* Na2MgHgF6 [R3]: DD-PBE0 computed band gap E_g 8.13 eV
* LaCN2Cl [P21/m]: PET-OMAD-S (machine-learned potential) cell volume per atom 16.0 Å3/atom; vs expt.: volume 15.92 Å³/atom (diffraction)
* Cu2ZnCl4 [P-42m]: GFN1-xTB (tight binding) (remark: doubtful) harmonic average of the effective mass of holes over crystal directions 5.535 m₀
* BaSrI3Cl [R3m, no. 160]: GGA-PBEsol relative permittivity ε_r (electronic contribution, averaged over directions) 3.756, orientationally averaged refractive index in the long-wavelength limit 1.938, double refraction (n_e − n_o) -0.007
* Cu2Sn3 [P-3m1, no. 164]: HSE cell volume per atom 21.4 Å3/atom
* Sr2PbO4-type cadmium stannate, (100) plane strained biaxially by -2.4%: HSE cell volume per atom 12.3 Å3/atom; vs expt.: unstrained Cd2SnO4 (Pbam): volume 12.51 Å³/atom (diffraction)
* Ru2Co2Ni [P2/m, no. 10], -3% biaxial strain in (001), no Poisson relaxation: r²SCAN net spin moment 0.89 μB per atom
* La4Pd2Zn2BC [I4/mmm, no. 139], ε_[100] = +1.2%, uniaxial: MS0 density of states N(E) averaged over approximately E_F ± 0.2 eV 0.569 states/eV per atom
* CuAu5 [Cmmm, no. 65]: vdW-DF3-opt2 computed band gap E_g 0.00 eV
* NaZr2AsTe2 [R-3m]: DFT-LDA E_f -1.14 eV atom⁻¹
* KLiSnS2 [C2/m, no. 12], at p = 2 GPa: r²SCAN (remark: without LO-TO splitting) top zone-centre optical mode 483 cm⁻¹
* MoPt2-type VNi2, ε_[001] = +3%, uniaxial: HSE12s computed band gap E_g 0.00 eV